Sc3Mn2Ga6 (Pnma): calculated and measured properties

### Volume
| source | value | notes |
|---|---|---|
| DFT (r2SCAN) | 16.78 Å³/atom | calculated |
| experiment | 16.56 Å³/atom | diffraction |